{"formula": "cubic diamond (carbon)", "case": "Sb on a lattice site, substituted fraction x = 1/32", "xc": "r2SCAN meta-GGA", "unit-cell parameter a [angstrom]": 3.681, "⟨dNN⟩ (dopant site, 4-fold coordination) [angstrom]": 1.927, "relative change in volume per atom [%]": 10.23}
{"formula": "GeSn", "sg": "P-4m2", "case": "Si-for-Sn substitution (site 1 of 2), substituted fraction x = 1/16", "xc": "LAK", "mean density of states in a window of roughly ±0.4 eV centred on EF [states/eV per atom]": 0.066}
{"formula": "(10-10) Ag₂Au₇ surface", "sg": "P-31m", "case": "film 8.6 angstroms in thickness", "xc": "r2SCAN meta-GGA", "WF [eV]": 4.67}
{"formula": "Al₂IrTi", "case": "slab model of the (100) surface, thickness ~8 Å, Ge replacing the outermost Al atoms", "xc": "DFT (PBEsol)", "avg. NN distance rNN [angstrom]": 2.525, "z_max − z_min of the atomic positions [angstrom]": 6.304, "distance from a substituted site to the nearest host atom in the film [angstrom]": 2.499}
{"formula": "Al₃Ga₃In₂P₈", "sg": "Pm", "xc": "M11", "calculated widest band gap in the vicinity of the Fermi level [eV]": 6.234, "calculated electronic gap between occupied and empty levels [eV]": 6.234}
{"formula": "La8Al2Sb2Se3S", "sg": "C2/m", "xc": "r2SCAN meta-GGA", "calculated density [g/cm3]": 5.597, "avg. NN distance rNN [angstrom]": 3.109, "unit-cell parameter a [angstrom]": 15.50, "b-axis length [angstrom]": 8.739, "unit cell dimension c [angstrom]": 9.033, "lattice angle β of the conventional cell [degrees]": 125.6}
{"formula": "Cu₂GaInTe₄", "sg": "I-42m", "xc": "M11", "calculated widest band gap in the vicinity of the Fermi level [eV]": 4.764, "calculated electronic gap between occupied and empty levels [eV]": 4.764, "measured": "Cu2GaInTe4 (alloy, I-42d): band gap = 1.27 eV (film, optical absorption)"}
{"formula": "MgO₄Zn₃", "sg": "C2/m", "case": "Ni-for-Zn substitution (site 2 of 2), 16.7% Ni doping", "xc": "r2SCAN meta-GGA", "M_tot per cell [Bohr magnetons]": 2, "maximum spin magnetic moment on a single atom [Bohr magnetons]": 1.675}
{"formula": "Ti3Al", "sg": "P63/mmc", "case": "Ni substituting for Ti, 1 in 18", "xc": "r²SCAN+rVV10", "ΔE_sub [eV]": 0.54}
{"formula": "CaCo2B2N", "sg": "I4/mmm", "case": "O substituting for N, 1 in 5", "xc": "DFT (PBEsol)", "mean density of states in a window of roughly ±0.4 eV centred on EF [states/eV per atom]": 0.644, "M_tot per cell [Bohr magnetons]": 0.001, "maximum spin magnetic moment on a single atom [Bohr magnetons]": 0.000}
{"formula": "Sr2ScNbO6", "sg": "P21/c", "case": "(010) surface, 8.5 Å film", "xc": "HSE06 hybrid DFT", "conduction band minimum below the vacuum level [eV]": 2.36}
{"formula": "AlCa₂Zn₃", "sg": "Cm", "xc": "HSE06 hybrid DFT", "calculated E_gap [eV]": 0.00}
{"formula": "BIrNSr", "sg": "P4/nmm", "case": "C-for-N substitution, substituted fraction x = 1/8", "xc": "DFT (PBEsol)", "mean density of states in a window of roughly ±0.4 eV centred on EF [states/eV per atom]": 0.472}
{"formula": "N₄NbTa₂Zr", "sg": "P-6m2", "case": "neutral Nb monovacancy, 32-atom simulation cell, with respect to the elemental phases", "xc": "MS-B86bl", "remark": "doubtful: it includes the strain energy of another functional's geometry", "formation energy E_f [eV]": 2.10}
{"formula": "K₃Nb₂O₉Ta", "sg": "Pm", "xc": "HSE06 hybrid DFT", "unit-cell parameter a [angstrom]": 4.028, "b-axis length [angstrom]": 3.960, "unit cell dimension c [angstrom]": 12.10}
{"formula": "Cd₄MgSe₅", "sg": "I-4", "case": "Sb-for-Se substitution (next to 4 Cd), substituted fraction x = 1/15", "xc": "AK13", "M_tot per cell [Bohr magnetons]": 0.997, "maximum spin magnetic moment on a single atom [Bohr magnetons]": 0.290}